Computed values

Compound  Space group  System  experiment  Theory  Remark  Result
Ga6AlN3As4  Imm2  -  -  optPBE-vdW  doubtful: it includes the strain energy of another functional's geometry  enthalpy of formation -0.18 eV per atom
HgCd₂Mg₃Te₆  Cm, monoclinic  -  -  hybrid DFT (HSE06)  -  minimum distance from Te to its nearest neighbors 2.794 angstrom; maximum first-shell bond length around tellurium 2.850 angstrom
Y4Au2ZnGa  R-3m  -  -  HSEsol  -  average volume per atom 22.6 A^3/atom
GaAl₇P₂As₆  Pmm2, orthorhombic  -  -  DFT (r2SCAN)  -  CBM effective mass 0.31 m_e
InRuMg  Amm2, orthorhombic  ε_biax = -3.6% in the (001) plane, all other strains zero  -  r²SCAN+D3(BJ)  -  theoretical band-gap energy 0.00 eV
Cd2ZnS2Se  P3m1  at 6 GPa  -  DFT (r2SCAN)  -  hole eff. mass (directional harmonic avg.) 0.375 m_e
MnTi  P4/nmm, tetragonal  -  -  BEEF-vdW  doubtful: it relaxed to a cell whose proportions differ from the given one's by over 8%  average volume per atom 13.6 A^3/atom
α-CaH₂  -  -  volume = 11.98 Å³/atom (diffraction)  DFT-PBEsol  -  average volume per atom 11.4 A^3/atom
CdGeN₂  R3̄m, rhombohedral  -  -  MACE-MPA-0 (machine-learned potential)  -  enthalpy of formation 0.68 eV per atom
B2 AlRh  -  under biaxial strain of +1% in the (110) plane  -  PET-MAD-S 1.6 (machine-learned potential)  -  average volume per atom 13.4 A^3/atom
SnNi₄SiO₈  F4̄3m, cubic  two-up, two-down spin sequence  -  DFT-PBEsol  -  magnetization M 0.00 μB per atom
InPt₆Ge  Fmmm, orthorhombic  -  -  vdW-DF-cx  -  theoretical band-gap energy 0.00 eV